Simulation summary

PtGeSe in Pca2₁, orthorhombic, temperature: 300
functional: self-consistent phonons (a learned potential corrected by r2SCAN+rVV10, on DFT's structure as the potential relaxed it when warm)
minimum static SCPH frequency in the supercell at 300 K with a machine-learned potential corrected to r2SCAN: 60 cm-1
static frequency of the softest cell-doubling mode at 300 K (SCPH, r2SCAN-corrected potential): 60 cm-1
static frequency of the lowest Γ-point optical phonon at 300 K from SCPH with an r2SCAN-corrected potential: 99 cm-1
lowest optical phonon frequency at q = 0 in the static limit, if the mode is polar, at 300 K from SCPH with a machine-learned potential corrected to r2SCAN: 99 cm-1
anharmonicity score σ^A at 300 K from SCPH using an r2SCAN+rVV10-corrected MLIP: 0.15
volume at 300 K from SCPH with an r2SCAN-corrected machine-learned potential: 18.50 A^3/atom
experiment: volume = 18.24 Å³/atom (diffraction)